Simulation summary

Q: What does SevenNet-l3i5 (machine-learned potential) give for TiSiO4 in Pnc2 (biaxially strained by -1% in the (001) plane)?
A: The E(ε) − E(0) is 2.758 meV atom⁻¹ and the mean biaxial stress (tension positive) is -4.861 GPa.

Q: What does PET-OMAD-S (machine-learned potential) give for ordered W0.5Mo0.5Ru3 in P-6m2 (uniaxial strain ε = +2% along [0001])?
A: The atomic volume is 14 Å3/atom.

Q: What does rev-vdW-DF2 give for V2WMoTe8 in P-6m2?
A: The magnetic moment per atom is 0.1 μ_B/atom.

Q: What does PET-MAD-S 1.6 (machine-learned potential) give for ZrMoCS in P-6m2?
A: The atomic volume is 14 Å3/atom.

Q: What does BLYP give for Co3PdSi8 in Cmmm (remark: doubtful: it includes the strain energy of another functional's geometry)?
A: The ΔHf is -0.1 eV atom⁻¹.

Task: estimate the DFT (PBE) result for W6PtAl in Pm-3 (remark: doubtful: it includes the strain energy of another functional's geometry).
Answer: ΔHf 0.0 eV atom⁻¹

Task: estimate the TPSS result for PbSnSeTe in R3m (biaxially strained by -1.2% in the (0001) plane) (remark: doubtful: so small a gap may close between the k-points).
Answer: theoretical Eg 0.1 eV

Task: estimate the r2SCAN+D3(BJ) result for TaWSe2Te2 in P3m1.
Answer: atomic volume 24 Å3/atom

Q: What does PET-MAD-S 1.6 (machine-learned potential) give for InGaSb2 in P3m1?
A: The lowest zone-center optical phonon frequency (negative if imaginary) is 40.67 1/cm.

Task: estimate the PET-MAD-S 1.6+D3(BJ) (machine-learned potential) result for ordered ZnS0.25Se0.75 in Pm.
Answer: atomic volume 22 Å3/atom

Q: What does DFT (r2SCAN) give for CdSnO3 in C2/m (+1.2% uniaxial strain along [010])?
A: The maximum distance from Sn to its first-shell neighbors is 2.266 Å and the mean transverse strain ε_trans is -0.384 %.

Task: estimate the PBE0@PBE result for Cd3ZnTe2Se2 in Cmm2 (biaxially strained by -0.5% in the (010) plane).
Answer: theoretical minimum direct band gap 1.915 eV

Task: estimate the DFT (r2SCAN) result for HgZn5Te6 in Cm.
Answer: a-axis lattice constant 7.575 Å, cell length b 13.12 Å, c-axis lattice parameter 7.577 Å, density 6.046 g/cm^3, mean nearest-neighbour distance 2.657 Å and conventional unit-cell parameter β 109.4 °

Q: What does PET-OMat-S (machine-learned potential) give for Ta5V2C6Si in R3m (biaxially strained by +2% in the (0001) plane)?
A: The E(ε) − E(0) is 12.46 meV atom⁻¹ and the mean biaxial stress (tension positive) is 8.460 GPa.

Q: What does PBEsol+U give for a freestanding sheet of NiV2O6 (strained +0.5% along both in-plane axes)?
A: The magnetic moment per atom is 0.2 μ_B/atom.

Task: estimate the GFN1-xTB (tight binding) result for Ga3PAs2 in P6_3mc.
Answer: E − E(P3m1 order, 33% unlike pairs) 0.557 meV atom⁻¹

Q: What does rev-vdW-DF2 give for CaF2 in Fm-3m (biaxially strained by +2.4% in the (001) plane)?
A: The theoretical Eg is 6.7 eV.
In experiments on unstrained CaF2 (Fm-3m), the band gap is 12.0 eV (approximate value).

Task: estimate the rev-vdW-DF2 result for MoReSe4 in Cm (-3.6% uniaxial strain along [100], other dimensions held).
Answer: mean nearest-neighbour distance 2.517 Å, minimum first-shell coordination distance d_min of Re 2.496 Å and maximum distance from Re to its first-shell neighbors 2.543 Å

Q: What does DFT (PBEsol) give for YScAlN3 in Imm2 (pressure: 4 GPa)?
A: The atomic volume is 11 Å3/atom.

Task: estimate the HSE06@PBE result for ordered Mo0.5W0.5S2 in P-6m2.
Answer: theoretical Eg 1.4 eV
In the lab, Mo0.5W0.5S2 (alloy, P63/mmc) shows a band gap of 1.4 eV (photoluminescence at ambient conditions).

Q: What does DFT (PBE) give for SnGe2Si3N8 in Pm (biaxially strained by +2.4% in the (001) plane)?
A: The conduction-band effective mass is 0.35 mₑ.

Q: What does MS2 give for ordered Zr0.5Ti0.5N in P-3m1 (with the lattice vectors of ZrMoN2)?
A: The near-Fermi-level density of states (DOS, window half-width ≈ 0.2 eV) is 0.498 states/eV per atom and the average vF is 3.782 10⁵ m/s.

Q: What does DFT (PBE) give for ordered In0.25Ga0.75N in P3m1 (uniaxial strain ε = -1.6% along [0001])?
A: The mean transverse strain ε_trans is 0.364 %.

Q: What does DFT (LDA) give for InGaNAs in P3m1?
A: The ΔHf is -0.2 eV atom⁻¹.